{"compound": "orthorhombic Co3NiSi8", "space_group": "Cmmm, No. 65", "method": "RPBE", "electronic density of states near the Fermi level (within about 0.4 eV) [states/eV per atom]": 0.269}
{"compound": "hexagonal Sn3Ti5", "space_group": "P63/mcm, No. 193", "method": "LDA (VWN)", "electronic density of states near the Fermi level (within about 0.4 eV) [states/eV per atom]": 0.924}
{"compound": "monoclinic O6ReW", "space_group": "P21/m, No. 11", "system": "keeping the WMoO6 lattice", "method": "r2SCAN+rVV10", "electronic density of states near the Fermi level (within about 0.4 eV) [states/eV per atom]": 0.187}
{"compound": "WNiSi", "space_group": "Amm2", "method": "r2SCAN meta-GGA", "electronic density of states near the Fermi level (within about 0.4 eV) [states/eV per atom]": 0.575}
{"compound": "tetragonal Ba2CdH8Sn", "space_group": "P4mm, No. 99", "system": "-3% biaxial strain parallel to (001)", "method": "PBE+D3(BJ)", "remark": "doubtful", "electronic density of states near the Fermi level (within about 0.4 eV) [states/eV per atom]": 0.074}
{"compound": "trigonal Fe3GeNi6Si2", "space_group": "P-3m1, No. 164", "method": "DFT (PBEsol)", "remark": "doubtful", "electronic density of states near the Fermi level (within about 0.4 eV) [states/eV per atom]": 0.959}
{"compound": "cubic AsNiSe", "space_group": "P213, No. 198", "system": "under an applied pressure of 4 GPa", "method": "rSCAN", "electronic density of states near the Fermi level (within about 0.4 eV) [states/eV per atom]": 0.459}
{"compound": "orthorhombic Mo2Se8VW", "space_group": "Pmm2, No. 25", "method": "GFN1-xTB (tight binding)", "remark": "doubtful: it relaxed to a cell whose proportions differ from the given one's by over 8%", "electronic density of states near the Fermi level (within about 0.4 eV) [states/eV per atom]": 0.456}
{"compound": "Sn4C9Si3", "space_group": "P3m1", "system": "+2.4% biaxial strain in the (0001) plane", "method": "BLYP", "electronic density of states near the Fermi level (within about 0.4 eV) [states/eV per atom]": 0.156}
{"compound": "monoclinic PdTe4Ti", "space_group": "P2/m, No. 10", "method": "DFT-LDA", "electronic density of states near the Fermi level (within about 0.4 eV) [states/eV per atom]": 0.642}
{"compound": "hexagonal Al3C5Zr3", "space_group": "P63/mmc, No. 194", "system": "under an applied pressure of 4.5 GPa", "method": "r2SCAN meta-GGA", "electronic density of states near the Fermi level (within about 0.4 eV) [states/eV per atom]": 0.084}
{"compound": "orthorhombic ordered Zr0.25Ti0.75Si2", "space_group": "Amm2, No. 38", "system": "under uniaxial strain of +0.8% in the [010] direction", "method": "DFT-LDA", "electronic density of states near the Fermi level (within about 0.4 eV) [states/eV per atom]": 0.306}
{"compound": "orthorhombic Al8CuNi6Pt", "space_group": "Pmmm, No. 47", "system": "under uniaxial strain of -1.5% in the [001] direction", "method": "r2SCAN meta-GGA", "electronic density of states near the Fermi level (within about 0.4 eV) [states/eV per atom]": 0.332}
{"compound": "trigonal ordered Sn0.25Si1.75GeC", "space_group": "P3m1, No. 156", "system": "-1.6% biaxial strain parallel to (0001)", "method": "DFT (PBE)", "electronic density of states near the Fermi level (within about 0.4 eV) [states/eV per atom]": 0.173}
{"compound": "CaZrPd6Si4", "space_group": "P6/mmm", "method": "DFT (PBE)", "remark": "doubtful", "electronic density of states near the Fermi level (within about 0.4 eV) [states/eV per atom]": 0.810}
{"compound": "HfGeSi4Sb8", "space_group": "I-4", "method": "DFT (PBEsol)", "electronic density of states near the Fermi level (within about 0.4 eV) [states/eV per atom]": 0.420}
{"compound": "trigonal F6GaLiPd", "space_group": "P-31c, No. 163", "method": "MS2", "electronic density of states near the Fermi level (within about 0.4 eV) [states/eV per atom]": 0.560}
{"compound": "W2NbMoGe2Si6", "space_group": "Pm", "system": "-2% biaxial strain in the (001) plane", "method": "DFT (PBEsol)", "electronic density of states near the Fermi level (within about 0.4 eV) [states/eV per atom]": 0.232, "E_strain [meV per atom]": 16.95, "half-trace of the in-plane stress tensor (compression negative) [GPa]": -9.914}
{"compound": "MnFe2Pt2Co7", "space_group": "Pmm2", "system": "+4.5% shear strain between [100] and [010]", "method": "DFT (PBE)", "electronic density of states near the Fermi level (within about 0.4 eV) [states/eV per atom]": 1.115, "spin polarisation of the electronic states near the Fermi level [%]": -47.23, "highest spin moment of any atom [Bohr magnetons]": 3.291, "E_strain [meV per atom]": 9.025, "shearing stress [GPa]": 5.143}
{"compound": "trigonal MoN2Ru", "space_group": "P-3m1, No. 164", "method": "DFT (PBE)", "remark": "doubtful: the cells may differ in a second way, such as a distortion that only some of them made, so their differences needn't come from the stated change", "electronic density of states near the Fermi level (within about 0.4 eV) [states/eV per atom]": 0.753, "ΔE vs. Cmc21 order [meV per atom]": 32.71}
{"compound": "W2Re2SSe7", "space_group": "Pm", "system": "+1.2% uniaxial strain along [100]", "method": "r2SCAN+D3(BJ)", "electronic density of states near the Fermi level (within about 0.4 eV) [states/eV per atom]": 0.361, "E_strain [meV per atom]": 1.137, "uniaxial stress (tension positive) [GPa]": 1.665}
{"compound": "monoclinic ordered PtPdGe0.5Si0.5", "space_group": "Cm, No. 8", "system": "under uniaxial strain of -2.4% in the [010] direction", "method": "r2SCAN meta-GGA", "electronic density of states near the Fermi level (within about 0.4 eV) [states/eV per atom]": 0.295, "E_strain [meV per atom]": 3.110, "uniaxial stress (tension positive) [GPa]": -2.595}
{"compound": "Fe7Co4Ni3", "space_group": "P4/mmm", "system": "at 16 GPa", "method": "DFT (PBEsol)", "electronic density of states near the Fermi level (within about 0.4 eV) [states/eV per atom]": 1.068, "spin polarisation of the electronic states near the Fermi level [%]": -62.89, "highest spin moment of any atom [Bohr magnetons]": 2.622}
{"compound": "hexagonal MoC (molybdenum monocarbide)", "space_group": "P63/mmc, No. 194", "method": "DFT-LDA", "remark": "doubtful: the average over energy may be far from the value at the Fermi level itself, and can even change the other way", "electronic density of states near the Fermi level (within about 0.4 eV) [states/eV per atom]": 0.365}
{"compound": "orthorhombic CGeMn2Y", "space_group": "Cmcm, No. 63", "system": "antiferromagnetic order between adjacent (100) planes", "method": "r2SCAN meta-GGA", "electronic density of states near the Fermi level (within about 0.4 eV) [states/eV per atom]": 0.490, "highest spin moment of any atom [Bohr magnetons]": 2.436}
{"compound": "VNb2TaO8", "space_group": "P2/m", "system": "+2% uniaxial strain along [100], other dimensions held", "method": "BLYP", "remark": "doubtful", "electronic density of states near the Fermi level (within about 0.4 eV) [states/eV per atom]": 0.428, "spin polarisation of the electronic states near the Fermi level [%]": 33.11, "highest spin moment of any atom [Bohr magnetons]": 1.895}
{"compound": "TaMo3S8", "space_group": "Pmm2", "system": "-2.4% uniaxial strain along [001]", "method": "DFT-LDA", "electronic density of states near the Fermi level (within about 0.4 eV) [states/eV per atom]": 0.234}
{"compound": "hexagonal AgC12Cd", "space_group": "P6/mmm, No. 191", "method": "GFN1-xTB (tight binding)", "electronic density of states near the Fermi level (within about 0.4 eV) [states/eV per atom]": 0.172}
{"compound": "hexagonal Fe6Ge6Nb", "space_group": "P6/mmm, No. 191", "method": "DFT (PBE)", "electronic density of states near the Fermi level (within about 0.4 eV) [states/eV per atom]": 0.858, "spin polarisation of the electronic states near the Fermi level [%]": -22.77, "highest spin moment of any atom [Bohr magnetons]": 1.970, "measured": "ordered moment 2.05 μB (for Fe, 2 K, powder neutron diffraction)"}
{"compound": "Ni8GeSi7", "space_group": "Cm", "system": "-0.5% biaxial strain in the (001) plane", "method": "DFT-LDA", "electronic density of states near the Fermi level (within about 0.4 eV) [states/eV per atom]": 0.277}
{"compound": "orthorhombic Au3InSe2", "space_group": "Pmma, No. 51", "method": "DFT (PBEsol)", "remark": "doubtful: the average over energy may be far from the value at the Fermi level itself, and can even change the other way", "electronic density of states near the Fermi level (within about 0.4 eV) [states/eV per atom]": 0.274}
{"compound": "monoclinic C5Ge4Si5", "space_group": "Cm, No. 8", "method": "DFT (PBE)", "electronic density of states near the Fermi level (within about 0.4 eV) [states/eV per atom]": 0.164}